ordered PbS0.2Se0.2Te0.6 (#107) by LDA -> formation enthalpy -0.5 eV per atom
manganese monotelluride (MnTe) (#225), AFM, alternating (001) planes by PW91 -> total magnetic moment per atom 0.0 μB per atom
ordered Mg0.5Zn0.5O (#6) by HSE06@PBE -> theoretical lowest direct bandgap 3.436 eV [experiment: Mg0.5Zn0.5O (alloy, P63mc): band gap 4.5 eV (film)]
PtWO4 (P2/c) by PBEsol -> electronic density of states near the Fermi level (within about 0.4 eV) 0.392 states/eV per atom
CuPt-ordered In2AsSb (R3m) by PET-MAD-S 1.6 (machine-learned potential) -> formation enthalpy -0.3 eV per atom
WSSe (Imm2) by PBE+D3(BJ) -> cell volume per atom 19 Å³/atom
HfZr3O8 (Pmm2), +2.25% shear strain between [100] and [010] by PBE -> electron effective mass 0.84 m0
ordered CuTe0.5Se0.5 (#187) by MACE-MPA-0 (machine-learned potential) (remark: doubtful: it relaxed to a cell whose proportions differ from the given one's by over 8%) -> cell volume per atom 19 Å³/atom
Na4Mn4PAs3 (P4mm), +1.6% biaxial strain in the (100) plane, other dimensions held by LDA -> total magnetic moment per atom 0.0 μB per atom
GeSc2SeTe3 (#44), at 3 GPa by PET-MAD-S 1.6 (machine-learned potential) -> cell volume per atom 26 Å³/atom
ScAsSe2Te, 2D slab by RPBE -> theoretical lowest direct bandgap 1.326 eV
c-sodium tetrathioantimonate by AM05 -> cell volume per atom 23 Å³/atom [experiment: Na3SbS4 (P-421c): volume 23.39 Å³/atom (diffraction)]
Cd2HgZnSe4 (Cm), -1% biaxial strain in the (001) plane by Stillinger-Weber (force field) -> E(ε) − E(0) 1.657 meV atom⁻¹, ⟨σ_∥⟩ (tension positive) -1.004 GPa
MgScPtSi (#186), uniaxially strained by -3% along [1-100] by revPBE -> electronic density of states near the Fermi level (within about 0.2 eV) 0.333 states/eV per atom
TaWCo6 (P4/mmm), +0.8% biaxial strain in the (001) plane by r²SCAN -> electronic density of states near the Fermi level (within about 0.2 eV) 0.863 states/eV per atom, E(ε) − E(0) 1.928 meV atom⁻¹, ⟨σ_∥⟩ (tension positive) 3.503 GPa
Ca2ZnGe (#69) by PBE+D3 -> formation enthalpy -0.5 eV per atom
Mn2NiCuSb2 (#160) by RPBE -> total magnetic moment per atom 1.4 μB per atom
GaB2Sb2P (#38) by r²SCAN -> electronic density of states near the Fermi level (within about 0.4 eV) 0.135 states/eV per atom
ordered Mg0.4Zn0.6Se0.2Te0.8 (#44) by PET-MAD-S 1.6 (machine-learned potential) -> lowest optical-branch frequency at the BZ center (negative for an imaginary mode) 41.17 cm-1
Sr2FeTaO6 (P4/mmm) by PBEsol -> electronic density of states near the Fermi level (within about 0.2 eV) 0.269 states/eV per atom, spin polarisation near the Fermi level -43.52 %, largest single-site spin moment (m_max) 3.107 μ_B
ordered K0.5Li0.5TaSe3 (#146) by PBEsol -> formation enthalpy -0.7 eV per atom
TiHfCN (#123), biaxially strained by +1% in the (001) plane by PBE -> electronic density of states near the Fermi level (within about 0.2 eV) 0.287 states/eV per atom, Fermi velocity averaged over the Fermi surface 6.789 10⁵ m/s, E(ε) − E(0) 4.327 meV atom⁻¹, ⟨σ_∥⟩ (tension positive) 6.021 GPa
BeAl2S4, 2D slab by HSE06@PBE -> E_vac − E_CBM 3.0 eV
Pb3GeSSe2Te, 2D slab by PBE (remark: doubtful) -> harmonic mean of the directional hole effective masses 0.206 m0